- Pd4SrSi2 (001) surface [P4_2/mnm, #136], 7.5 Å thick layer: HSE12s (remark: doubtful: it includes the strain energy of another functional's geometry) specific surface energy 1.3 J/m²
- hexagonal perovskite Ta4Ba5O15: HISS theoretical maximum gap around the Fermi energy 5.394 eV, theoretical energy separation between the highest filled and lowest empty states 5.394 eV; vs experiment: band gap = 3.98 eV (powder, UV-vis diffuse reflectance)
- Mn2IrSi [F-43m]: SevenNet-l3i5 (machine-learned potential) bulk elastic modulus 231 GPa
- CaZnPH [R-3m], (11-20) surface, 6.0 Å film: r²SCAN specific surface energy 0.8 J/m²
- AlAg2 (001) surface [P4/nmm, #129], 12.0 Å thick layer: r²SCAN specific surface energy 1.3 J/m²
- α-cristobalite GeO2 [P41212], P substituting for Ge, 1 in 8: SCAN+rVV10 (remark: doubtful: it includes the strain energy of another functional's geometry) substitutional energy -0.2 eV
- ZnAs2 [P43212], (001) surface, 4.8 Å film: SCAN+rVV10 theoretical E_gap 1.5 eV; vs experiment: bulk ZnAs2 (monoclinic, P21/c): band gap = 1.05 eV (exciton optical spectroscopy)
- IrTiGe [Pnma, #62]: r²SCAN enthalpy of formation -0.8 eV atom⁻¹
- chalcopyrite InCuS2, Ge atom occupying a Cu lattice site, 1/8 substitution: PET-OMAD-S (machine-learned potential) substitutional energy 1.8 eV
- Ga4Zn3MgBa2 [P-4m2, #115], neutral Ga-site vacancy (site 1 of 3), 30-atom supercell: PBEsol density of states within about 0.4 eV of the Fermi energy 0.526 states/eV per atom
- TaInO4 [C2/m, #12]: HSE06 atomic volume 14 Å^3/atom; vs experiment: TaInO4 (P2/c): volume = 11.98 Å³/atom (diffraction)
- In2IrO6 (001) surface [P4_2/mnm, #136], 14.7 Å thick layer: PBEsol (remark: doubtful) work function Φ 5.1 eV
- Sn2S3Te, neutral S-site vacancy (site 1 of 2) in a sheet, 36-atom supercell: HSE06 theoretical maximum gap around the Fermi energy 0.663 eV, theoretical energy separation between the highest filled and lowest empty states 0.663 eV
- AlGa2In3Sb6 [P-4m2, #115], Sn atom occupying a Ga lattice site, 1/4 substitution: r²SCAN (remark: doubtful) substitutional energy 0.9 eV
- GaNb4Ge (101) surface [P4/mcc, #124], 8.0 Å thick layer: optB88-vdW (remark: doubtful: it includes the strain energy of another functional's geometry) specific surface energy 2.1 J/m²
- B-Ta2O5: HSE06 theoretical maximum gap around the Fermi energy 4.670 eV, theoretical energy separation between the highest filled and lowest empty states 4.670 eV; vs experiment: Ta2O5 (phase not stated): band gap = 4.0 eV (approximate)